Calculated properties

Compound, Symmetry, System, expt., Functional, Remark, Result
YScGeSiO7, P1, -, -, DFT-r2SCAN, -, formation energy -3.14 eV/atom
rutile titanium(IV) oxide, -, "substitutional chlorine on the oxygen site, 1 out of 16", -, PBE0, doubtful, net spin moment of the cell 0.250 μB; largest spin moment on one atom 0.073 μB
AlCu, R3̄m, "neutral aluminum vacancy, Al-rich limit, 32-atom supercell", -, DFT-PBE, -, formation energy 1.12 eV
hexagonal delafossite copper scandium oxide (112̄0), -, d_slab = 4.8 Å, -, DFT-PBE, doubtful: it includes the strain energy of another functional's geometry, surface energy 1.10 J/m2
InMnPd₂Rh₂, Pm, "substitutional gold on the palladium site (next to 2 In, 3 Mn, 1 Pd and 6 Rh), 25% Au substitution", -, DFT-r2SCAN, -, density of states within about 0.4 eV of the Fermi level 0.712 states/eV per atom; spin polarisation near the Fermi level 16.18 %; net spin moment of the cell 9.015 μB; largest spin moment on one atom 3.982 μB
Hf₃O₈V, Cm, -, -, DFT-PBE, -, formation energy -3.22 eV/atom
MoP, P3m1, "neutral P interstitial, 36-atom cell", -, DFT-PBE, -, largest shift of a host atom 0.321 Å
Bi₂Sb₂SeTe₅, Pm, "free-standing 2D crystal, 1 monolayer", -, vdW-DF-cx, -, mean electron effective mass 0.10 m_e
InGaSe2, P63mc, "sheet, 1 layer", -, PBE+D3(BJ), doubtful, ionization energy 5.84 eV
TaWSSe3, P3m1, "neutral S vacancy, 24-atom cell", -, PBE+D3(BJ), -, density of states within about 0.4 eV of the Fermi level 0.421 states/eV per atom
zinc blende ZnSe (110), F4̄3m, d_slab = 8.0 Å, "electron affinity = 4.12 eV ((110) face, photoemission ionisation energy minus band gap)", DFT-PBE, -, electron affinity 3.71 eV
rock salt lanthanum mononitride, -, -, volume = 18.30 Å³/atom (diffraction), DFT-PBE, -, volume 18.7 Å³/atom
Th2S3-type dititanium trioxide, Pnma, -, "Ti2O3 (β, R-3c): formation enthalpy = -1520.9 kJ/mol (298 K)", SevenNet-l3i5 (machine-learned potential), -, formation energy -2.85 eV/atom
MoNb₂P₆Ta₂W, Amm2, -, -, DFT-r2SCAN, -, formation energy -0.89 eV/atom
Ti2NbWCo8, Pmm2, "neutral Ti vacancy (next to 12 Co, 2 Ti and 2 W), 24-atom cell", -, DFT-PBEsol, -, mean outward shift of the defect site's first shell of neighbours -0.039 Å; largest shift of a host atom 0.309 Å
magnesium germanium diarsenide (MgGeAs₂), Pna2₁, "(010) surface plane, d_slab = 4.2 Å", -, DFT-PBEsol, -, electron affinity 4.12 eV